Calculated properties

crystal  space group  case  method  remark  result  experiment
NiTh$_{2}$C$_{2}$  I4/mmm  -  linear response in PBEsol  -  electron-phonon mass enhancement parameter λ 0.22  -
Ta$_{2}$LaSrO$_{3}$N$_{3}$  P1  -  r2SCAN meta-GGA  -  phononic thermal conductivity κ$_{ph}$ parallel to the crystallographic a axis at 300 K from the BTE at the r2SCAN level 2.72 W/(m K); lattice thermal conductivity along the b axis at 300 K (BTE, r2SCAN) 2.78 W/(m K); lattice thermal conductivity along [001] at 300 K obtained by solving the BTE with r2SCAN force constants 2.39 W/(m K); phonon mean free path at 50% cumulative lattice thermal conductivity at 300 K (BTE, r2SCAN) 3.5 nm; average LTC at 300 K excluding isotope scattering, from r2SCAN Boltzmann transport calculations 2.63 W/(m K); 4-phonon to total scattering rate ratio for heat-carrying modes (phonon BTE, r2SCAN, 300 K) 13.7 %  -
Al$_{2}$Sr$_{3}$P$_{4}$  C2/c  -  strained cells' levels (r2SCAN, without spin-orbit coupling)  -  deformation potential E$_{def}$ of the valence band 2.7 eV  -
Mo3Ir  Pm-3n  -  r2SCAN meta-GGA  -  shear elastic modulus 120 GPa; Young's modulus (Y) 317 GPa  -
Ag2SiP2  I-42d  -  r2SCAN meta-GGA  -  net magnetic moment μ 0.00 μB/atom  -
Ag$_{2}$P$_{3}$  C2/m  (010) slab  r2SCAN meta-GGA  -  surface energy 0.66 J/m^2  -
AlInZnS$_{4}$  R3m  -  r2SCAN+rVV10  -  atomic volume 20.9 A^3/atom  -
AlCr$_{8}$Ta$_{3}$  P3m1  -  r2SCAN meta-GGA  -  ρ 10.18 g cm⁻³; energy above the lowest-energy combination of other phases 148 meV per atom; cohesive energy per atom 4.54 eV/atom; total DOS at the Fermi energy 0.51 per eV per atom  -
Fe$_{3}$GeTe$_{2}$ (FGT)  P6$_{3}$/mmc  -  r2SCAN meta-GGA  the magnetic order is undecided  largest local moment 2.80 μB; magnetisation μ$_{0M}$ 0.68 T; unsigned degree of spin polarisation at E$_{F}$ 28 %; magnetic energy difference ΔE = E$_{other}$ − E$_{FM}$ (lowest-energy other order) 4 meV per magnetic atom  ordered moment = 1.625 μB (for Fe, saturation moment per Fe at 0 K), saturation moment per atom = 0.7391 μB (2 K, vibrating-sample magnetometry)
monoclinic gadolinium molybdate  -  (010) slab  r2SCAN+U  -  E$_{vac}$ − E$_{VBM}$ 7.95 eV  -
Al$_{3}$IrSc$_{3}$Si$_{2}$  P$\bar{6}$2m  -  DFT (PBEsol)  -  bulk modulus B$_{0}$ 121 GPa  -
Zn$_{3}$TeSe$_{2}$  Cc  -  perturbation theory (r2SCAN)  -  electronic contribution to the dielectric constant as entered in AMSET 6.9  -